Simulation summary

In the lab, SiO2 (P42/mnm) shows an optical gap of 8.75 eV (single crystal, 290 K, optical absorption threshold). stishovite (SiO2) [P42/mnm] was studied in HSE06@PBE, where its computed minimum direct energy gap equals 7.158 eV.
An isolated sheet of Bi2Sb4Te9 was studied in r2SCAN, where its electron affinity χ equals 4.33 eV.
The (111) surface of CuAu3 [Pm-3m] (9.2 Å film) was studied in PBE (remark: doubtful: it includes the strain energy of another functional's geometry), where its E_surf equals 1.01 J m⁻².
Within rSCAN, P substituting for C in a sheet of C (3.12% P) is found to have a net magnetic moment of the simulation cell (spin only) of 1 μB and a largest local magnetic moment (spin contribution) of 0.071 μB.
Within PBEsol, a neutral Cl vacancy (site 1 of 3) in Na6Cl5Br [C2/m] (36-atom cell, from the pure elements) is found to have a formation energy of 4.46 eV.
ordered Mg0.5Cd0.5Te [R3m] was studied in PBE0@PBE, where its computed minimum direct energy gap equals 2.618 eV.
Within PBE+D3(BJ), an isolated sheet of InAsS4 [P2/m] (2L) (remark: doubtful) is found to have a DOS within ~0.2 eV of EF of 0.252 states/eV per atom.
Within HSE06, a (110)-cut slab of TiSnS4 (≈8-Å-thick layer with the outermost S substituted by Te, indices in the ordered crystal's lattice basis) is found to have an electron affinity χ of 5.22 eV.